Computed values

| Compound | Symmetry | Method | Remark | Atomic volume [Å^3/atom] | observed |
|---|---|---|---|---|---|
| gamma-Sn3N4 | - | SCAN | - | 13.2 | - |
| CoP2 | P2_1/c | r²SCAN+D3 | - | 12.7 | - |
| tetragonal LaC2 | I4/mmm | vdW-DF3-opt2 | - | 16.7 | volume 16.95 Å³/atom (diffraction) |
| FePS3 | C2/m | DFT (PBE) | - | 22.4 | volume 19.57 Å³/atom (diffraction) |
| zinc-blende MnS | - | optB86b-vdW | - | 20.1 | volume 21.95 Å³/atom (diffraction) |
| EuO | Fm-3m | hybrid DFT (HSE06) | - | 16.8 | volume 17.01 Å³/atom (diffraction) |
| YGa2 | P6/mmm | vdW-DF-cx | - | 20.4 | volume 21.05 Å³/atom (diffraction) |
| WOF4 | P-1 | r²SCAN+D3 | D3 may have made this false | 14.0 | WOF4 (C2/m): volume 14.86 Å³/atom (diffraction) |
| Ca4LaO(BO3)3 | Cm | PBE0 | - | 13.0 | volume 13.01 Å³/atom (diffraction) |
| BaSnS2 | P2_1/c | DFT (PBEsol) | - | 28.1 | volume 28.57 Å³/atom (diffraction) |
| Na6Si3OS8 | P2_1/c | rVV10 | - | 21.8 | - |
| cubic FeGe | - | BEEF-vdW | - | 12.9 | volume 12.89 Å³/atom (diffraction) |
| Ba2V4Te3O18 | C2/c | rev-vdW-DF2 | - | 15.1 | volume 15.09 Å³/atom (293 K, diffraction) |
| GdPd | Cmcm | DFT (r2SCAN) | - | 22.9 | volume 22.41 Å³/atom (diffraction) |
| Co3Al2Si3O12 | Ia-3d | RPBE | - | 9.9 | volume 9.41 Å³/atom (diffraction) |
| orthorhombic LiGaSe2 | - | optB86b-vdW | - | 23.6 | volume 22.98 Å³/atom (diffraction) |
| Na2Ga2GeS6 | Fdd2 | OFR2 | - | 23.1 | volume 23.31 Å³/atom (293 K, diffraction) |
| Heusler Ru2MnSi | - | DFT (PBEsol) | - | 12.5 | - |
| BaNiF4 | Cmc2_1 | PBE+D3 | - | 14.8 | volume 14.59 Å³/atom (296 K, diffraction) |
| orthorhombic BaI2 | - | HSE06+D3 | - | 39.9 | volume 42.18 Å³/atom (diffraction) |
| CaMgSiO4 olivine | - | HSE06+D3 | - | 11.8 | volume 12.24 Å³/atom (diffraction) |
| CdP4 | P2_1/c | r²SCAN+rVV10 | - | 20.4 | volume 20.67 Å³/atom (diffraction) |
| ZB InP | - | rev-vdW-DF2 | - | 26.0 | volume 25.41 Å³/atom (diffraction) |
| 3R-CuCrO2 | - | SCAN | - | 10.8 | volume 10.91 Å³/atom (diffraction) |